Computed values

r²SCAN+SOC run on hexagonal CaCu₂Ge [P6₃/mmc, hexagonal] finished: calculated band gap Eg = 0.0 eV
mBJ run on cubic In₆AlGaPtO₈ [F4̄3m, cubic] finished: calculated band gap Eg = 1.8 eV
HSE06+D3 run on AlAsSiS [P3m1], sheet, 1 layer finished: calculated band gap Eg = 2.4 eV
HSE06 hybrid DFT run on monoclinic Sn₂Pb₂HgSe₅ [Cm, monoclinic] (remark: doubtful: the cells may differ in a second way, such as a distortion that only some of them made, so their differences needn't come from the stated change) finished: calculated band gap Eg = 0.5 eV
DFT (PBEsol) run on orthorhombic CrGa₂Sb₂ [Ibam, orthorhombic], (010) face, t_film = 11.7 Å finished: calculated band gap Eg = 0.0 eV
HSEsol run on LaIrZn [P-6m2] finished: calculated band gap Eg = 0.0 eV
r2SCAN meta-GGA run on trigonal Ag₂Cr₂TiSe₆ [P3̄1m, trigonal], (101̄0) face, t_film = 10.8 Å finished: calculated band gap Eg = 0.2 eV
DFT (PBEsol) run on tetragonal RuAl₂ [I4/mmm, tetragonal], (101) face, t_film = 8.8 Å finished: calculated band gap Eg = 0.0 eV; vs expt.: bulk RuAl2 (Fddd): band gap = 0.3 eV (polycrystal, 95% dense, Arrhenius fit of resistivity above 500 K)
HSE06 hybrid DFT run on HgIn4Sb4Se [Cm] finished: calculated band gap Eg = 0.2 eV
HSE06 hybrid DFT run on trigonal Pb₂Bi₂S₅ [P3̄m1, trigonal] finished: calculated band gap Eg = 1.3 eV
HSE06 hybrid DFT run on tetragonal ordered AlSb₀.₅P₀.₅ [P4̄m2, tetragonal] finished: calculated band gap Eg = 1.2 eV
r²SCAN+rVV10 run on trigonal PdNi₅ [P3̄m1, trigonal], (101̄0) face, t_film = 11.0 Å finished: calculated band gap Eg = 0.0 eV
HSE06 hybrid DFT run on orthorhombic NbW₂ [Cmmm, orthorhombic], (100) face, t_film = 8.0 Å finished: calculated band gap Eg = 0.0 eV
rev-vdW-DF2 run on HfZrTaS6 [P312] finished: calculated band gap Eg = 0.0 eV
HSE06 hybrid DFT run on monoclinic BaCuSn [C2/m, monoclinic], (110) face, t_film = 16.6 Å finished: calculated band gap Eg = 0.0 eV
HISS run on tetragonal RbLi₂F₃ [I4/mmm, tetragonal] finished: calculated band gap Eg = 10.4 eV